Simulation summary

With r²SCAN, we obtain for yttrium bismuth oxide (Y₃BiO₇) (space group No. 62) an energy of formation of -2.9 eV per atom.
Calculations on ordered Sn₀.₅Ge₀.₅Te (space group No. 11) with r2SCAN+rVV10 yield a bulk modulus of 25 GPa.
With HSE, we obtain for K2W4O13 (space group P-3) a computed least direct gap of 3.87 eV.
Calculations on Ru₂Ba₅O₉I₂ (space group No. 194) with r2SCAN+rVV10 yield a bulk modulus of 46 GPa.
Calculations on aluminum niobium nitride (AlNbN₂) (space group No. 194) with HSE yield a computed band gap of 1.5 eV.
With r2SCAN+rVV10, averaged at 300 K, we obtain for ScGeAsO₆ (space group No. 149) a mean hole mass of 2.86 mₑ.
With r²SCAN, we obtain for the (10-17) surface of Ac2PS (space group R-3m) a work function of 2.7 eV.
With r²SCAN, we obtain for the (001) surface of K3BiPa2O9 (space group Cmmm) (remark: may be polar) a surface energy of 1.0 J/m².
Calculations on antimony thiophosphate (SbPS₄) (space group No. 2) with r2SCAN+rVV10 yield a volume of 26 Å³ per atom. Experimentally, SbPS4 (P-1) has a volume of 25.58 Å³/atom (293 K, diffraction).
With r2SCAN+U+rVV10, we obtain for cesium molybdenum rhenium oxide (CsMoReO₇) (space group No. 9) a computed band gap of 2.6 eV.
Calculations on Ni₂LaSbP (space group No. 129) with r²SCAN yield a density of 7.57 g/cm³, an energy above competing phases of 53 meV/atom, a cohesive energy of 4.74 eV/atom and a states at Fermi level of 0.39 per eV per atom.
Calculations on intermetallic MgNiGa₂ (space group No. 63) with r2SCAN+rVV10 yield an energy of formation of -0.3 eV per atom.
With G₀W₀@r2SCAN, with the vacuum from r2SCAN, we obtain for the (01-11) surface of hexagonal La2O2S (space group P-3m1) an ionisation energy by G0W0 at the most stable face of 6.16 eV and an electron affinity by G0W0 of 1.48 eV.
With r²SCAN, we obtain for scandium niobium carbide (ScNb₅C₆) (space group No. 12) a shear modulus of 209 GPa and a Young's modulus of 506 GPa.
Calculations on magnesium aluminum titanium oxide (Mg₁₁Al₆Ti₆O₃₂) (space group No. 166) with HSE yield an energy of formation of -3.0 eV per atom.
Calculations on intermetallic CaPd₂Ga₂ (space group No. 139) with r²SCAN yield a density of 6.98 g/cm³, an energy above competing phases of 19 meV/atom, a cohesive energy of 3.95 eV/atom and a states at Fermi level of 0.44 per eV per atom.